DFT results

MoSi2-type Hf₂Cu(100) surface (I4/mmm), d_slab = 7.8 Å / PET-OMat-S (machine-learned potential) / surface formation energy 1.9 J/m^2
GaBP2 (P3m1), neutral P-on-Ga antisite, 36-atom cell / DFT-LDA / theoretical gap between the highest occupied and lowest unoccupied levels 0.136 eV
pyrite-type platinum diphosphide(001) surface, d_slab = 11.4 Å / DFT (PBEsol) / theoretical VBM–CBM gap 0.2 eV
β-copper(I) tetraiodomercurate(II), (101) surface plane, d_slab = 16.2 Å / DFT-LDA / ionization potential (IP) 5.1 eV
AlB2-type manganese diboride (P6/mmm), chlorine replacing boron, 1/16 substitution / DFT (PBE) / average distance from the dopant site to its 3 nearest neighbors 2.323 Å / ΔV/V (per-atom volumes) 11.79 %
Co, (111) film, about 8 Å thick, with Pd for the outermost Co / RPBE / electron work function 4.8 eV
Mg3CdZn4O8 (Pm), neutral Mg vacancy (site 3 of 3), 32-atom cell, from the pure elements / DFT (PBE) / formation enthalpy 8.0 eV
Au1 K5 Sb2 (R-3m) / PET-OMat-S (machine-learned potential) (remark: without LO-TO splitting) / highest-frequency Γ mode without LO–TO splitting 158 cm-1
La1 Si4 Ti3 (Pm) / DFT (PBEsol) / N(E) within ~0.4 eV of EF 0.573 states/eV per atom
Co2Si-type dinickel germanide(001) surface, d_slab = 7.3 Å / DFT (PBE) / mean NN distance 2.390 Å / film thickness (nucleus to nucleus) 5.970 Å / shortest nearest-neighbor distance 2.271 Å
AlSb, (110) film, about 9 Å thick, with As for the outermost Sb / SCAN / ionization potential (IP) 5.2 eV
Mo1 N3 W2(010) surface (Cm), d_slab = 8.6 Å / r2SCAN+D3(BJ)-ATM / theoretical VBM–CBM gap 0.0 eV
CaF2-type cobalt disilicide, neutral silicon vacancy defect, supercell size: 24 atoms / DFT (PBE) / N(E) within ~0.4 eV of EF 0.457 states/eV per atom
Bi1 S1 Se2 Y1 (R3m) / optB86b-vdW / average electron effective mass 0.27 m₀
Co1 Ni2 Pt3(110) surface (P4/mmm), d_slab = 5.7 Å / DFT (PBEsol) / N(E) within ~0.2 eV of EF 1.639 states/eV per atom / spin polarization near the Fermi level -33.45 % / highest spin moment of any atom 2.017 Bohr magnetons
LiNbO3-type magnesium titanate / DFT (PBEsol) / cell volume per atom 10 A^3/atom [experimental value: MgTiO3 (R-3): volume = 10.26 Å³/atom (diffraction)]
Ga1 In2 Sb3(11-20) surface (P3m1), d_slab = 6.8 Å / PET-OMat-S (machine-learned potential) / surface formation energy 0.4 J/m^2
Ba2 Co1 O6 W1 (Fm-3m), neutral cobalt self-interstitial, supercell size: 30 atoms / DFT (PBEsol) / largest displacement of a host atom 0.447 Å
Al2 Rh1 Ru1(110) surface (P4/mmm), d_slab = 6.3 Å / r2SCAN meta-GGA / surface formation energy 2.4 J/m^2
Ga1 Na1 Te2(101) surface (I4/mcm), d_slab = 7.8 Å / DFT (PBEsol) / mean NN distance 2.726 Å / film thickness (nucleus to nucleus) 6.307 Å / shortest nearest-neighbor distance 2.468 Å
Al5 Ga1 N6, slab cut parallel to the (10-10) plane, film thickness ca. 9 Å, Miller–Bravais indices {11-20} in the hexagonal parent, In substitution at the outermost Al positions / rSCAN / ionization potential (IP) 5.3 eV
Sb2 Se1 Te2 (R-3m) / PBE+D3(BJ) / lattice constant a 4.189 Å / c-axis lattice parameter 58.40 Å / theoretical density 6.485 g/cc / mean NN distance 2.957 Å / mean interlayer distance 9.732 Å
BaMgGe (P4/nmm), (100) surface, 6.9 Å film / DFT (PBEsol) / mean NN distance 2.938 Å / film thickness (nucleus to nucleus) 4.808 Å / shortest nearest-neighbor distance 2.648 Å
ordered Sn₀.₅Si₀.₅C (P3m1), lead replacing tin (site 2 of 3), 1/9 substitution / DFT (PBE) / ΔE_sub 1.7 eV
Se8 Sn3 Zr1 (P-3m1) / PET-MAD-S 1.6+D3(BJ) (machine-learned potential) / formation energy per atom -0.7 eV/atom
SnPb3Se2Te2 (C2/m), (100) surface, 21.6 Å film / vdW-DF-C09 / EA 3.6 eV
ordered Sn₀.₅Si₀.₅O₂(010) surface (Cmmm), d_slab = 12.9 Å / r2SCAN meta-GGA / EA 5.4 eV
magnesium stannide(10-10) surface (P-62m), d_slab = 4.9 Å / DFT-LDA / surface formation energy 0.6 J/m^2
ordered CdS₀.₂Te₀.₈(11-20) surface (R3m), d_slab = 9.2 Å / DFT (PBE) / theoretical VBM–CBM gap 1.4 eV
magnesium tin nitride(11-20) surface (P-6m2), d_slab = 3.7 Å / SevenNet-0 (machine-learned potential) / surface formation energy 1.1 J/m^2
Bi1 Sb5 Se3 Te6 (P1), cadmium replacing antimony (site 5 of 5), 1/10 substitution / r2SCAN+rVV10 / theoretical widest band gap in the vicinity of the Fermi level 0.488 eV / theoretical gap between the highest occupied and lowest unoccupied levels 0.000 eV
alpha-Ga2O3 (R-3c), Zn substituting for Ga, 1 in 16 / DFT (PBE) / ΔE_sub 2.9 eV